At the DFT-r2SCAN level, BaMg2(AsO4)2 [R-3] (600 K) shows an a-axis lattice thermal conductivity of 2.3 W/m-K, a phonon thermal conductivity along b of 2.3 W/m-K and a lattice thermal conductivity κl in the c direction of 1.1 W/m-K.
According to r²SCAN+U, ordered In0.5Al0.5CrO3 [R3] (300 K) has a κ_lat of 16 W/m-K, a phonon thermal conductivity of the isotopically pure crystal of 16 W/m-K, a lattice thermal conductivity at a grain size of 100 nm of 7.5 W/m-K, a phonon thermal diffusivity Dph of 5.4 mm²/s, a CV/V of 2.93 MJ/(m³ K) and a heat-capacity-weighted anharmonic linewidth (% of frequency) of 0.92.
According to r²SCAN+U, ScMoO4 [Pbcn] (300 K) has an a-axis lattice thermal conductivity of 6.2 W/m-K, a phonon thermal conductivity along b of 7.0 W/m-K and a lattice thermal conductivity κl in the c direction of 6.3 W/m-K.
According to DFT-r2SCAN, SrDy2S4 [Pnma] (600 K) has an a-axis lattice thermal conductivity of 0.74 W/m-K, a phonon thermal conductivity along b of 1.8 W/m-K and a lattice thermal conductivity κl in the c direction of 1.0 W/m-K.
According to r²SCAN+rVV10, LaBiSe3 [P21/m] (300 K) has a κ_lat of 1.3 W/m-K, a phonon thermal conductivity of the isotopically pure crystal of 1.3 W/m-K, a lattice thermal conductivity at a grain size of 100 nm of 1.0 W/m-K, a phonon thermal diffusivity Dph of 0.94 mm²/s, a CV/V of 1.38 MJ/(m³ K) and a heat-capacity-weighted anharmonic linewidth (% of frequency) of 3.1.
At the DFT-r2SCAN level, BaGa2GeS6 [P1] (600 K) shows a κ_lat of 0.55 W/m-K, a phonon thermal conductivity of the isotopically pure crystal of 0.56 W/m-K, a lattice thermal conductivity at a grain size of 100 nm of 0.51 W/m-K, a phonon thermal diffusivity Dph of 0.33 mm²/s, a CV/V of 1.70 MJ/(m³ K) and a heat-capacity-weighted anharmonic linewidth (% of frequency) of 5.8.
According to DFT-r2SCAN, YOF [Pnma] (300 K) has an a-axis lattice thermal conductivity of 5.1 W/m-K, a phonon thermal conductivity along b of 9.9 W/m-K and a lattice thermal conductivity κl in the c direction of 9.3 W/m-K.
At the r²SCAN+U level, BiNiO3 [R3] (600 K) shows a κ_lat of 2.7 W/m-K, a phonon thermal conductivity of the isotopically pure crystal of 2.7 W/m-K, a lattice thermal conductivity at a grain size of 100 nm of 2.0 W/m-K, a phonon thermal diffusivity Dph of 0.83 mm²/s, a CV/V of 3.19 MJ/(m³ K) and a heat-capacity-weighted anharmonic linewidth (% of frequency) of 5.4.
According to r²SCAN+rVV10, ordered CdSe0.5S0.5 [I-42d] (300 K) has an a-axis lattice thermal conductivity of 6.1 W/m-K, a phonon thermal conductivity along b of 6.1 W/m-K and a lattice thermal conductivity κl in the c direction of 6.2 W/m-K.
At the r²SCAN+U level, trirutile Fe2TeO6 (600 K) shows an a-axis lattice thermal conductivity of 8.2 W/m-K, a phonon thermal conductivity along b of 8.2 W/m-K and a lattice thermal conductivity κl in the c direction of 9.1 W/m-K.
According to DFT-r2SCAN, Ba3Ge6O12N2 [P-3] (300 K) has a κ_lat of 1.8 W/m-K, a phonon thermal conductivity of the isotopically pure crystal of 1.8 W/m-K, a lattice thermal conductivity at a grain size of 100 nm of 1.5 W/m-K, a phonon thermal diffusivity Dph of 0.86 mm²/s, a CV/V of 2.05 MJ/(m³ K) and a heat-capacity-weighted anharmonic linewidth (% of frequency) of 2.6.
At the DFT-r2SCAN level, Sr6MgRu2O12 [C2/m] (600 K) shows an a-axis lattice thermal conductivity of 1.8 W/m-K, a phonon thermal conductivity along b of 2.1 W/m-K and a lattice thermal conductivity κl in the c direction of 1.9 W/m-K.
According to r²SCAN+rVV10, SiSeS [Ima2] (600 K) has a κ_lat of 2.0 W/m-K, a phonon thermal conductivity of the isotopically pure crystal of 2.1 W/m-K, a lattice thermal conductivity at a grain size of 100 nm of 1.7 W/m-K, a phonon thermal diffusivity Dph of 1.4 mm²/s, a CV/V of 1.51 MJ/(m³ K) and a heat-capacity-weighted anharmonic linewidth (% of frequency) of 4.7.
According to r²SCAN+rVV10, Ca6N2Te3 [R-3c] (300 K) has an a-axis lattice thermal conductivity of 2.2 W/m-K, a phonon thermal conductivity along b of 2.2 W/m-K and a lattice thermal conductivity κl in the c direction of 3.4 W/m-K.
According to DFT-r2SCAN, Ho3GaO6 [Cmc21] (600 K) has an a-axis lattice thermal conductivity of 2.9 W/m-K, a phonon thermal conductivity along b of 2.5 W/m-K and a lattice thermal conductivity κl in the c direction of 3.7 W/m-K.
According to DFT-r2SCAN, Eu2HoTaO6 [P21/c] (300 K) has a κ_lat of 3.9 W/m-K, a phonon thermal conductivity of the isotopically pure crystal of 3.9 W/m-K, a lattice thermal conductivity at a grain size of 100 nm of 2.7 W/m-K, a phonon thermal diffusivity Dph of 1.6 mm²/s, a CV/V of 2.48 MJ/(m³ K) and a heat-capacity-weighted anharmonic linewidth (% of frequency) of 3.0.
At the DFT-r2SCAN level, Al6Ge5 [R-3c] (300 K) shows an a-axis lattice thermal conductivity of 6.2 W/m-K, a phonon thermal conductivity along b of 6.2 W/m-K and a lattice thermal conductivity κl in the c direction of 7.0 W/m-K.
According to r²SCAN+U, Mg3NiO4 [Pm-3m] (at 300 K) has a κ_lat of 38 W/m-K, a phonon thermal conductivity of the isotopically pure crystal of 40 W/m-K, a lattice thermal conductivity at a grain size of 100 nm of 16 W/m-K, a phonon thermal diffusivity Dph of 11 mm²/s, a CV/V of 3.38 MJ/(m³ K) and a heat-capacity-weighted anharmonic linewidth (% of frequency) of 0.88.
According to DFT-r2SCAN, Gd5Y3O12 [I212121] (at 600 K) has an a-axis lattice thermal conductivity of 4.9 W/m-K, a phonon thermal conductivity along b of 4.9 W/m-K and a lattice thermal conductivity κl in the c direction of 4.7 W/m-K.
According to r²SCAN+U, Ca4FeO5 [C2/m] (300 K) has a κ_lat of 6.7 W/m-K, a phonon thermal conductivity of the isotopically pure crystal of 6.7 W/m-K, a lattice thermal conductivity at a grain size of 100 nm of 3.9 W/m-K, a phonon thermal diffusivity Dph of 2.5 mm²/s, a CV/V of 2.67 MJ/(m³ K) and a heat-capacity-weighted anharmonic linewidth (% of frequency) of 4.0.
According to r²SCAN+rVV10, Rb3Ru2Cl9 [P63/mmc] (300 K) has an a-axis lattice thermal conductivity of 0.63 W/m-K, a phonon thermal conductivity along b of 0.63 W/m-K and a lattice thermal conductivity κl in the c direction of 0.67 W/m-K.
At the DFT-r2SCAN level, Y3ScS6 [P21/m] (at 300 K) shows a κ_lat of 3.4 W/m-K, a phonon thermal conductivity of the isotopically pure crystal of 3.4 W/m-K, a lattice thermal conductivity at a grain size of 100 nm of 2.4 W/m-K, a phonon thermal diffusivity Dph of 2.0 mm²/s, a CV/V of 1.71 MJ/(m³ K) and a heat-capacity-weighted anharmonic linewidth (% of frequency) of 1.7.
According to DFT-r2SCAN, ZnCN2 [I-42d] (600 K) has an a-axis lattice thermal conductivity of 2.5 W/m-K, a phonon thermal conductivity along b of 2.5 W/m-K and a lattice thermal conductivity κl in the c direction of 3.5 W/m-K.
At the DFT-r2SCAN level, ordered Mg0.4Zn0.6Se0.2S0.8 [I-4m2] (300 K) shows a κ_lat of 13 W/m-K, a phonon thermal conductivity of the isotopically pure crystal of 14 W/m-K, a lattice thermal conductivity at a grain size of 100 nm of 6.5 W/m-K, a phonon thermal diffusivity Dph of 7.6 mm²/s, a CV/V of 1.74 MJ/(m³ K) and a heat-capacity-weighted anharmonic linewidth (% of frequency) of 1.3.
At the DFT-r2SCAN level, brannerite CdV2O6 (300 K) shows a κ_lat of 4.4 W/m-K, a phonon thermal conductivity of the isotopically pure crystal of 4.4 W/m-K, a lattice thermal conductivity at a grain size of 100 nm of 3.7 W/m-K, a phonon thermal diffusivity Dph of 1.7 mm²/s, a CV/V of 2.57 MJ/(m³ K) and a heat-capacity-weighted anharmonic linewidth (% of frequency) of 3.1.
At the DFT-r2SCAN level, alpha-ZnP2 [P43212] (at 300 K) shows a κ_lat of 20 W/m-K, a phonon thermal conductivity of the isotopically pure crystal of 20 W/m-K, a lattice thermal conductivity at a grain size of 100 nm of 5.2 W/m-K, a phonon thermal diffusivity Dph of 11 mm²/s, a CV/V of 1.81 MJ/(m³ K) and a heat-capacity-weighted anharmonic linewidth (% of frequency) of 0.75. In the lab, it shows a thermal conductivity of 14 W/(m K) (single crystal, 300 K).
At the r²SCAN+U level, ZnCo4O8 [C2/m] (300 K) shows an a-axis lattice thermal conductivity of 13 W/m-K, a phonon thermal conductivity along b of 14 W/m-K and a lattice thermal conductivity κl in the c direction of 5.9 W/m-K.
According to r²SCAN+rVV10, Bi2In4S9 [P21/m] (300 K) has a κ_lat of 0.81 W/m-K, a phonon thermal conductivity of the isotopically pure crystal of 0.82 W/m-K, a lattice thermal conductivity at a grain size of 100 nm of 0.74 W/m-K, a phonon thermal diffusivity Dph of 0.50 mm²/s, a CV/V of 1.63 MJ/(m³ K) and a heat-capacity-weighted anharmonic linewidth (% of frequency) of 4.9.
At the r²SCAN+U level, CaVF4 [C2/c] (300 K) shows a κ_lat of 2.9 W/m-K, a phonon thermal conductivity of the isotopically pure crystal of 2.9 W/m-K, a lattice thermal conductivity at a grain size of 100 nm of 2.5 W/m-K, a phonon thermal diffusivity Dph of 1.0 mm²/s, a CV/V of 2.80 MJ/(m³ K) and a heat-capacity-weighted anharmonic linewidth (% of frequency) of 4.5.
According to DFT-r2SCAN, YWB4 [Pbam] (at 300 K) has an a-axis lattice thermal conductivity of 37 W/m-K, a phonon thermal conductivity along b of 33 W/m-K and a lattice thermal conductivity κl in the c direction of 54 W/m-K.
At the r²SCAN+rVV10 level, ordered BaSe0.25S0.75 [Cmmm] (300 K) shows a κ_lat of 5.3 W/m-K, a phonon thermal conductivity of the isotopically pure crystal of 5.3 W/m-K, a lattice thermal conductivity at a grain size of 100 nm of 2.9 W/m-K, a phonon thermal diffusivity Dph of 4.4 mm²/s, a CV/V of 1.20 MJ/(m³ K) and a heat-capacity-weighted anharmonic linewidth (% of frequency) of 2.1.
According to DFT-r2SCAN, MgPtF6 [R-3] (at 300 K) has a κ_lat of 10 W/m-K, a phonon thermal conductivity of the isotopically pure crystal of 10 W/m-K, a lattice thermal conductivity at a grain size of 100 nm of 7.1 W/m-K, a phonon thermal diffusivity Dph of 3.8 mm²/s, a CV/V of 2.71 MJ/(m³ K) and a heat-capacity-weighted anharmonic linewidth (% of frequency) of 2.0.